Simulation summary

ordered Si₀.₅Ge₀.₅ in Imm2, #44 by DFT-PBE → formation energy 0.02 eV per atom
ordered W₀.₅Mo₀.₅Se₂ in Pmmn, #59, uniaxial strain ∥ [001]: -1.5% by PBE+D3(BJ) → energy relative to the unstrained cell 2.633 meV/atom, uniaxial stress, positive in tension -2.873 GPa
HfZr₂Nb₂N₅ in R3m, #160, constrained to the HfTi₂Nb₂N₅ lattice by DFT-r2SCAN → mean distance to the nearest neighbour 2.174 Å, mean distance from the Zr site to its 6 nearest neighbours 2.215 Å
LuCuF₂Cl₂ in P4mm, #99 by vdW-DF-cx → electron effective mass 0.37 electron masses
GeSi₂O₆ in C222, #21, uniaxial strain ∥ [010]: +2% by DFT-PBE → lattice constant a 5.157 Å, lattice constant b 9.286 Å, lattice constant c 5.637 Å, density 2.766 g/cm³, mean distance to the nearest neighbour 1.639 Å, shortest distance from Ge to its first shell of neighbours 1.747 Å
SnGe₂Sb₂Se₆ in R3m, #160 by MS2 (remark: doubtful: it includes the strain energy of another functional's geometry) → formation energy -0.20 eV per atom
layered hexagonal ScN by DFT-PBE → bulk modulus 158 GPa; vs measured: ScN (Fm-3m): bulk modulus 221 GPa (powder, synchrotron XRD in a diamond anvil cell to 53.9 GPa)
CoSe in P6₃/mmc, #194 by DFT (LDA) → volume 13.7 Å³ per atom; vs measured: volume 15.12 Å³/atom (diffraction)
ordered Ge₀.₇Si₀.₃ in R3m, #160 by Tersoff (force field) → shear modulus (Hill average) 56.82 GPa, Young's modulus (Hill average) 138.4 GPa
SiSn in Imm2 by DFT-r2SCAN → volume 28.6 Å³ per atom
HfWTi₂O₈ in Imm2, #44, uniaxial strain ∥ [010]: -1.6% by DFT-r2SCAN → longest distance from Ti to its first shell of neighbours 1.996 Å, mean transverse strain 0.318 %
beta-Ge3N4 in P63/m, -2.4% biaxial strain in the (0001) plane by PET-OMAD-S (machine-learned potential) → energy relative to the unstrained cell 18.12 meV/atom, mean in-plane stress, positive in tension -9.911 GPa
ordered CrSe₀.₅Te₀.₅ in P3̄m1, #164 by DFT-PBEsol → magnetic moment 1.93 μB per atom
ordered CsTlBr₁.₅Cl₁.₅ in Fmm2, #42, uniaxial strain ∥ [010]: -0.8% by MACE-MPA-0 (machine-learned potential) → energy relative to the unstrained cell 0.178 meV/atom, uniaxial stress, positive in tension -0.184 GPa
SnMoSe₄ in P3m1, #156 by DFT (LDA) (remark: doubtful) → density of states within about 0.2 eV of the Fermi level 0.312 states/eV per atom
MnFeSSe, nanosheet, uniaxial strain of -1.2% in the sheet plane, transverse to the shortest primitive vector by HSEsol (remark: doubtful) → largest spin moment on one atom 3.836 μB
AlN by PET-OMat-S (machine-learned potential) → elastic constant C44 110.5 GPa, Poisson's ratio (Hill average) 0.233, Vickers hardness (empirical estimate) 18.59 GPa, longitudinal speed of sound in a polycrystal 10.51 km/s, transverse speed of sound in a polycrystal 6.202 km/s, elastic Debye temperature 930.4 K; vs measured: C44 120 GPa (wurtzite, 300 K), Poisson's ratio 0.234 (polycrystal, ultrasonic), Vickers hardness 1180 kgf/mm² (ceramic, 298 K, conventionally sintered bulk, micro Vickers indentation), longitudinal speed of sound 10127 m/s (wurtzite), transverse speed of sound 6333 m/s (wurtzite), Debye temperature 950 K (wurtzite, 0 K, calorimetric)
SrHfO₃ in Pm3̄m, #221, external pressure of 20 GPa by rSCAN → volume 12.7 Å³ per atom
Sc₂GeSiO₇ in Cm, #8 by DFT-PBEsol → volume 11.9 Å³ per atom
TiTaCV in R3m, #160 by SCAN → density of states within about 0.2 eV of the Fermi level 0.926 states/eV per atom, mean Fermi velocity 2.873 10⁵ m/s
HfS2, sheet by DFT-PBEsol → ionization energy 6.43 eV
InGaAsBi in R3m, #160 by PET-OMAD-S (machine-learned potential) → bulk modulus 45 GPa
CdPbSSe in R3m, #160, (112̄0) plane strained biaxially by +1.5% by DFT-PBEsol → volume 24.2 Å³ per atom
SnPtS₃Se in P3m1, #156, (0001) plane strained biaxially by -1.6% by PBE+D3(BJ) → energy relative to the unstrained cell 6.213 meV/atom, mean in-plane stress, positive in tension -2.973 GPa